Simulation summary

| compound | symmetry | case | experiment | functional | remark | result |
|---|---|---|---|---|---|---|
| tetragonal BaBe₅P₄ | I4̄ | - | - | DFT (r2SCAN) | - | magnetic moment 0.00 μB per atom |
| Ca2BeO3 | Cmcm | - | - | DFT (r2SCAN) | - | magnetic moment 0.00 μB per atom |
| monoclinic CaGe₂Bi₂ | P2₁/m | - | - | DFT (r2SCAN) | - | calculated energy gap 0.00 eV |
| SrFe4C3 | P4/mmm | double counting: fixed, bands: pbesol, kelvin: 600 | - | PBEsol+DMFT at 600 K with a fixed double counting | - | magnetic-ion character at the poorer band edge in DMFT, set to 0 if gapless or if a wide band determines the gap 0.00 % |
| layered LiTiO₂ | R3̄m | - | - | DFT (r2SCAN) | the magnetic order is undecided | largest site-resolved magnetic moment 0.65 μ_B; Js 0.00 T; abs(P(EF)) 0.00 %; FM stabilisation energy against the most favourable competing order -4 meV per magnetic atom |
| orthorhombic CaCr₂S₄ | Pnma | - | - | DFT (r2SCAN) | - | heat of formation -1.46 eV atom⁻¹ |
| tetragonal VCr₃Si₈(100) surface | P4/mmm | - | - | DFT (r2SCAN) | - | surface formation energy 1.85 J m-2 |
| orthorhombic YNbCo | Pbcm | - | - | DFT (r2SCAN) | - | heat of formation 0.09 eV atom⁻¹ |
| orthorhombic ThCo₂Tl | Pmma | - | - | DFT (r2SCAN) | - | mass density 11.59 g/cc; E_hull (compound itself excluded from the hull) 63 meV/atom; cohesive energy (E_coh) 4.44 eV atom⁻¹; density of states at the Fermi level 0.67 per eV per atom |
| Nb2Mn4Ga3C3 | Cmcm | - | - | DFT (r2SCAN) | - | mass density 7.26 g/cc; E_hull (compound itself excluded from the hull) 51 meV/atom; cohesive energy (E_coh) 5.06 eV atom⁻¹; density of states at the Fermi level 0.31 per eV per atom |
| tetragonal CuO | P4₂/mmc | - | CuO (C2/c): volume 9.85 Å³/atom (diffraction) | r²SCAN+U+rVV10 | - | V/N 10.7 Å³/atom |
| tetragonal CrRu₄Ga₃(001) surface | I4/mmm | - | - | DFT (PBEsol) | - | surface formation energy 2.50 J m-2 |
| orthorhombic SrSi₆(110) surface | Cmcm | - | - | DFT (r2SCAN) | - | work function 3.64 eV |
| triclinic SrZr₂NbN₅ | P1̄ | - | - | DFT (r2SCAN) | - | heat of formation -1.53 eV atom⁻¹ |
| AuMoN | P4/nmm | - | - | DFT (r2SCAN) | - | mass density 12.22 g/cc; E_hull (compound itself excluded from the hull) 296 meV/atom; cohesive energy (E_coh) 4.68 eV atom⁻¹; density of states at the Fermi level 0.46 per eV per atom |
| trigonal NiAlSb | P3̄m1 | - | - | r²SCAN+rVV10 | - | mass density 6.21 g/cc; E_hull (compound itself excluded from the hull) 38 meV/atom; cohesive energy (E_coh) 4.22 eV atom⁻¹; density of states at the Fermi level 0.29 per eV per atom |
| orthorhombic Sr₂Y₂CP₂ | Cmce | - | - | DFT (r2SCAN) | - | heat of formation -1.08 eV atom⁻¹ |
| orthorhombic LaTiO₃ | Pnma | - | - | r²SCAN+U | - | mass density 6.18 g/cc; E_hull (compound itself excluded from the hull) -69 meV/atom |
| tetragonal tungsten bronze K₂TbNb₅O₁₅ | - | - | - | hybrid DFT (HSE06) | - | mass density 5.13 g/cc; E_hull (compound itself excluded from the hull) 30 meV/atom |
| Cu2CoScO5 | Pna21 | - | - | r²SCAN+U | - | magnetic moment 0.00 μB per atom |
| rhombohedral Co₂B₆O₉F₃(NO₃) | R3̄ | - | - | r²SCAN+U+rVV10 | - | G 57 GPa; E-modulus 142 GPa |
| triclinic Bi₂GaSnTe₆ | P1̄ | - | - | r²SCAN+rVV10 | - | mass density 6.64 g/cc; E_hull (compound itself excluded from the hull) 45 meV/atom; cohesive energy (E_coh) 2.91 eV atom⁻¹; density of states at the Fermi level 0.06 per eV per atom |
| orthorhombic LaTiSbS₆ | Cmc2₁ | - | - | r²SCAN+rVV10 | - | calculated lowest direct bandgap 0.35 eV |
| cubic V₂MnCo₃Si₂ | Pn3̄m | - | - | DFT (r2SCAN) | - | G 122 GPa; E-modulus 315 GPa |